crystal; space group; case; measured; theory; result
CuHg2ScSe4; I-4; -; -; PBEsol; "shear modulus (Hill average) 11.58 GPa; Young's modulus (Hill average) 32.57 GPa; elastic constant C11 66.62 GPa; elastic constant C12 54.47 GPa; elastic constant C13 53.03 GPa"
CdIn2PbO6; R3; -; -; SevenNet-l3i5 (machine-learned potential); "shear modulus (Hill average) 44.85 GPa; Young's modulus (Hill average) 120.6 GPa; elastic constant C11 215.7 GPa; elastic constant C12 120.8 GPa; elastic constant C13 87.40 GPa; elastic constant C33 161.2 GPa"
BeCdSeTe; Pmm2; +1% (100) biaxial strain; -; optPBE-vdW; lowest optical phonon at the zone centre (negative if imaginary) 63.49 cm⁻¹
Ta2WRh; Fm-3m; -; -; r2SCAN; lowest optical phonon at the zone centre (negative if imaginary) 148.6 cm⁻¹
LuZrTi2P2; I4mm; +1.5% biaxial strain in the (001) plane, other dimensions held; -; HSE06; calculated band gap 0.00 eV
NbRu2Pt; P4/mmm; -; -; PBEsol+SOC; "density of states within about 0.2 eV of the Fermi level 0.813 states/eV per atom; mean Fermi velocity 4.357 10⁵ m/s"
GaS; Fmm2; -; GaS (P63/mmc): smallest direct gap = 2.8 eV (298 K, approximate one-photon absorption edge); HSE06+D3; calculated smallest direct gap 2.872 eV
orthorhombic BaSi2; Pnma; -3% uniaxial strain along [010], other dimensions held; BaSi2 (Pnma): smallest direct gap = 1.39 eV (film, 500 nm, 295 K, direct absorption edge from photocurrent spectrum); CAM-B3LYP; calculated smallest direct gap 4.249 eV